- BaCu2Se2 (P-3m1, #164): r²SCAN E_form -0.96 eV atom⁻¹
- ordered Na0.5Rb0.5Au (P4/mmm, #123): OFR2 E_form -0.19 eV atom⁻¹
- In2AsN (P4/mmm, #123), under 4 GPa pressure: HSE06 calculated band gap 0.00 eV
- ScInCu2O4 (P-3m1), 1 + 1 superlattice: PET-MAD-S 1.6 (machine-learned potential) volume 13.2 Å³/atom
- HfPd3Zn2 (P4/mmm): r²SCAN density of states N(E) averaged over approximately E_F ± 0.4 eV 0.401 states/eV per atom, highest zone-center phonon frequency of the computed cell 196.0 cm-1
- ordered Mg0.5Zn0.5O (P4/nmm, #129), under 3 GPa pressure: HSE06 calculated band gap 3.82 eV; vs expt.: Mg0.5Zn0.5O (alloy): band gap 4.5 eV (film, metastable solid solution)
- LiRuF6 (P312, #149), +1.2% equibiaxial strain in (0001): DD-RSH-CAM calculated band gap 7.75 eV
- Sc5Ir (C2/m, #12): r²SCAN E_form -0.40 eV atom⁻¹
- SrAgPdGe2 (I-4m2): PBEsol volume 20.0 Å³/atom
- ZnSe: Stillinger-Weber (force field) volume 22.8 Å³/atom; vs expt.: volume 22.76 Å³/atom (diffraction)
- Al6P2AsSb3 (P3m1, #156), -3% equibiaxial strain in (11-20): optB88-vdW ΔE vs. the undeformed cell 18.57 meV per atom, average in-plane normal stress (+ tensile, − compressive) -3.774 GPa
- Au3AgZn4 (R-3m, #166), under 5 GPa pressure: r²SCAN lattice parameter along the a axis 4.396 angstrom, unit-cell edge length c 21.56 angstrom, density 13.26 g/cm³, avg. NN distance r_NN 2.668 angstrom, distance from zinc to the closest atom in its first coordination shell 2.656 angstrom, first-shell Zn bond distance (max.) 3.109 angstrom
- Nb2PtAu (P4/mmm): PET-OMat-S (machine-learned potential) bulk modulus K 195 GPa
- In2Ga2AsSbP2 (Pm, #6), under 0.5 GPa pressure: HSE06 (remark: without LO-TO splitting) highest optical phonon frequency at Γ 362 cm-1
- LaNaSeTe (R-3m, #166): r²SCAN lowest zone-centre optic mode frequency (negative when imaginary) 47.68 cm-1
- Ni5ZnSe (P4/mmm, #123): r²SCAN (remark: doubtful) intrinsic resistivity at 300 K 35.3 μΩ-cm
- Cd5ZnS2Te4 (P3m1, #156): AM05 (remark: doubtful: the gap is so narrow that the bands may be inverted) average electron effective mass 0.07 m_0
- Ca4BiTe2Cl (I4/mmm, #139): PET-OMAD-S (machine-learned potential) polycrystalline shear modulus in the Voigt-Reuss-Hill approximation 22.06 GPa, Young's modulus (Voigt–Reuss–Hill average) 54.37 GPa, second-order elastic constant C11 85.47 GPa, second-order elastic constant C12 10.66 GPa, second-order elastic constant C13 12.20 GPa, second-order elastic constant C33 65.41 GPa
- Na2CdGeTe2Se2 (C2): r²SCAN average electron effective mass 0.18 m_0
- PtAu2Cu (Cmmm): MS2 density of states N(E) averaged over approximately E_F ± 0.2 eV 0.334 states/eV per atom, Fermi-surface average of v_F 7.811 10⁵ m/s
- LaNi3Cu2 (P6/mmm, #191), +1.2% equibiaxial strain in (0001): HSE06 density of states N(E) averaged over approximately E_F ± 0.2 eV 0.314 states/eV per atom, ΔE vs. the undeformed cell 3.067 meV per atom, average in-plane normal stress (+ tensile, − compressive) 2.697 GPa
- Mg2CdZnTe3Se (Pmm2, #25): PBEsol+U hole conductivity effective mass (directional harmonic mean) 0.548 m_0, ΔH_mix relative to Mg2CdZnTe4 (Pmm2) and Mg2CdZnSe4 (Pmm2) 12.99 meV per atom
- Ca2CrO4 (I4/mmm): PBEsol magnetic moment per atom 0.27 μB per atom
- TaNb2S6 (Cm, #8): HSE06+D3(BJ) density of states N(E) averaged over approximately E_F ± 0.4 eV 0.568 states/eV per atom, highest zone-center phonon frequency of the computed cell 416.9 cm-1, ΔH_mix relative to TaS2 (R3m) and NbS2 (R3m) -1.091 meV per atom